GaAs | vdW-DF-C09 (remark: without LO-TO splitting) | ω_max(Γ): 266 cm^-1; vs expt.: highest zone-centre phonon = 268.2 cm⁻¹ (far-infrared ellipsometry)
AlB2-type NbB2 (space group P6/mmm), +2.4% biaxial strain in the (0001) plane, other dimensions held | DFT-PBEsol (remark: without LO-TO splitting) | ω_max(Γ): 714 cm^-1
RuO2 (space group P42/mnm), +0.5% uniaxial strain along [001] | DFT-PBEsol (remark: without LO-TO splitting) | ω_max(Γ): 717 cm^-1; vs expt.: unstrained RuO2 (rutile, P42/mnm): highest zone-centre phonon = 716 cm⁻¹ (single crystal, B2g, highest of Raman-active modes only, Raman scattering)
LiCu2 (space group P6/mmm, hexagonal) | PET-OMat-S (machine-learned potential) (remark: without LO-TO splitting) | ω_max(Γ): 344 cm^-1
Fe2Mn3 (space group I4/mmm, tetragonal) | PET-OMat-S (machine-learned potential) (remark: not the ground state; without LO-TO splitting) | ω_max(Γ): 269 cm^-1
PtAs2 (space group I4/mmm, tetragonal) | PBE+D3(BJ) (remark: without LO-TO splitting) | ω_max(Γ): 172 cm^-1
rocksalt PbSe (space group Fm-3m, cubic) | DFT-PBE (remark: without LO-TO splitting) | ω_max(Γ): 38 cm^-1; vs expt.: zone-centre TO phonon = 44 cm⁻¹ (300 K)
ordered HfS0.5Se0.5Te (space group C2/m, monoclinic) | SevenNet-0 (machine-learned potential) (remark: without LO-TO splitting) | ω_max(Γ): 249 cm^-1
RbBiF4 (space group R-3m, rhombohedral), constrained to the KBiF4 lattice | DFT-PBEsol (remark: without LO-TO splitting) | ω_max(Γ): 450 cm^-1
Pb3Si (space group P3m1, trigonal) | DFT-PBEsol (remark: without LO-TO splitting) | ω_max(Γ): 256 cm^-1
ordered AlP0.5As0.25Sb0.25 (space group Pmm2, orthorhombic), under 4 GPa pressure | GFN1-xTB (tight binding) (remark: without LO-TO splitting) | ω_max(Γ): 456 cm^-1
ordered Sn0.5Si0.5O2 (space group Cmmm, orthorhombic), ε_biax = -0.5% in the (001) plane | PET-MAD-S 1.6 (machine-learned potential) (remark: without LO-TO splitting) | ω_max(Γ): 862 cm^-1